{"compound": "orthorhombic MoCu2Ru2Ni3", "space_group": "Pmm2, orthorhombic", "method": "AM05", "D(E) averaged from about 0.4 eV below to about 0.4 eV above EF [states/eV per atom]": 1.105}
{"compound": "rhombohedral Y8SiAs4S3", "space_group": "R-3m, rhombohedral", "system": "bismuth on the arsenic site (Bi(As)) (site 1 of 2), site fraction 1/8", "method": "HISS", "D(E) averaged from about 0.4 eV below to about 0.4 eV above EF [states/eV per atom]": 0.195}
{"compound": "TiTaMoRu", "space_group": "F-43m", "system": "W substituting for Mo, 1 in 8", "method": "r2SCAN", "D(E) averaged from about 0.4 eV below to about 0.4 eV above EF [states/eV per atom]": 0.653}
{"compound": "SrAu4As2", "space_group": "P42/mnm", "method": "HSE06", "D(E) averaged from about 0.4 eV below to about 0.4 eV above EF [states/eV per atom]": 0.192}
{"compound": "SrAuP", "space_group": "Immm", "system": "Sb substituting for P, 1 in 8", "method": "r²SCAN+SOC", "remark": "doubtful", "D(E) averaged from about 0.4 eV below to about 0.4 eV above EF [states/eV per atom]": 0.096}
{"compound": "tetragonal HfZr3VN5", "space_group": "I4mm, tetragonal", "method": "PBEsol", "remark": "not the ground state", "D(E) averaged from about 0.4 eV below to about 0.4 eV above EF [states/eV per atom]": 0.449, "spin polarisation near the Fermi level [%]": 17.79, "highest spin magnetic moment among all atomic sites [μB]": 1.003}
{"compound": "β-Ti3Au", "space_group": "Pm-3n, cubic", "system": "rhodium on the gold site (Rh(Au)), site fraction 1/8", "method": "PBEsol", "D(E) averaged from about 0.4 eV below to about 0.4 eV above EF [states/eV per atom]": 1.119}
{"compound": "tetragonal LaPt2Zn2", "space_group": "P4/mmm, tetragonal", "system": "neutral zinc self-interstitial (Zn(i)), supercell size: 30 atoms", "method": "r²SCAN+SOC", "D(E) averaged from about 0.4 eV below to about 0.4 eV above EF [states/eV per atom]": 0.460}
{"compound": "monoclinic La3Ni4Ga2", "space_group": "C2/m, monoclinic", "method": "LDA", "D(E) averaged from about 0.4 eV below to about 0.4 eV above EF [states/eV per atom]": 0.800}
{"compound": "tetragonal Hf4ZrC4", "space_group": "I4/m, tetragonal", "system": "silicon on the carbon site (Si(C)), site fraction 1/16", "method": "r2SCAN", "D(E) averaged from about 0.4 eV below to about 0.4 eV above EF [states/eV per atom]": 0.271}
{"compound": "tetragonal ScHfPd6", "space_group": "P4/mmm, tetragonal", "method": "MS0", "D(E) averaged from about 0.4 eV below to about 0.4 eV above EF [states/eV per atom]": 0.494}
{"compound": "monoclinic Sc3Pd2Ge4", "space_group": "C2/m, monoclinic", "method": "r²SCAN+D3(BJ)", "D(E) averaged from about 0.4 eV below to about 0.4 eV above EF [states/eV per atom]": 0.364}
{"compound": "tetragonal Co2PtPdSi2", "space_group": "P4mm, tetragonal", "method": "LDA", "D(E) averaged from about 0.4 eV below to about 0.4 eV above EF [states/eV per atom]": 0.846}
{"compound": "tetragonal Ti2NbRu3", "space_group": "P4/mmm, tetragonal", "method": "r2SCAN", "D(E) averaged from about 0.4 eV below to about 0.4 eV above EF [states/eV per atom]": 0.583}
{"compound": "trigonal potassium hexafluoroiridate(IV)", "space_group": "P-3m1, trigonal", "system": "neutral fluorine vacancy (V(F)), supercell size: 27 atoms", "method": "PBEsol", "D(E) averaged from about 0.4 eV below to about 0.4 eV above EF [states/eV per atom]": 0.573, "spin polarisation near the Fermi level [%]": -42.25, "total spin magnetic moment of the cell [μB]": 2, "highest spin magnetic moment among all atomic sites [μB]": 0.445}
{"compound": "monoclinic Zr2Ti3NbN6", "space_group": "Pm, monoclinic", "system": "neutral zirconium antisite on the titanium site (Zr(Ti)) (site 3 of 3), supercell size: 24 atoms", "method": "r2SCAN", "D(E) averaged from about 0.4 eV below to about 0.4 eV above EF [states/eV per atom]": 0.375}
{"compound": "tetragonal CaMg4Sn3", "space_group": "P4/mmm, tetragonal", "method": "LDA", "D(E) averaged from about 0.4 eV below to about 0.4 eV above EF [states/eV per atom]": 0.254}
{"compound": "tetragonal BaPdGa6", "space_group": "P4/mmm, tetragonal", "method": "PBEsol", "D(E) averaged from about 0.4 eV below to about 0.4 eV above EF [states/eV per atom]": 0.317}
{"compound": "tetragonal diplatinum silicide", "space_group": "I4/mmm, tetragonal", "system": "zinc on the platinum site (Zn(Pt)), 12.5% Zn doping", "method": "LDA", "D(E) averaged from about 0.4 eV below to about 0.4 eV above EF [states/eV per atom]": 0.349}
{"compound": "rhombohedral Hf3VN4", "space_group": "R-3m, rhombohedral", "method": "HSE03", "D(E) averaged from about 0.4 eV below to about 0.4 eV above EF [states/eV per atom]": 0.326}
{"compound": "tetragonal Pd4Pt4In", "space_group": "I4/mmm, tetragonal", "method": "HSE06", "D(E) averaged from about 0.4 eV below to about 0.4 eV above EF [states/eV per atom]": 0.662, "ΔE_mix vs. I4/mmm Pt8In and I4/mmm Pd8In [meV atom⁻¹]": -27.54}
{"compound": "TiNiSi-type MnCoGe", "method": "LDA", "D(E) averaged from about 0.4 eV below to about 0.4 eV above EF [states/eV per atom]": 0.564, "spin polarisation near the Fermi level [%]": -28.07, "highest spin magnetic moment among all atomic sites [μB]": 3.486, "experiment": "ordered moment = 3.54 μB (for Mn, 1.2 K, neutron powder diffraction)"}
{"compound": "orthorhombic RhNi5In3Sn3", "space_group": "Pmm2, orthorhombic", "system": "antimony on the tin site (Sb(Sn)) (next to 3 In, 4 Ni and 2 Rh), site fraction 1/6", "method": "HISS", "D(E) averaged from about 0.4 eV below to about 0.4 eV above EF [states/eV per atom]": 0.332}
{"compound": "hexagonal pentatitanium trisilicide", "system": "copper on the silicon site (Cu(Si)), 8.33% Cu doping", "method": "PBEsol", "D(E) averaged from about 0.4 eV below to about 0.4 eV above EF [states/eV per atom]": 0.746}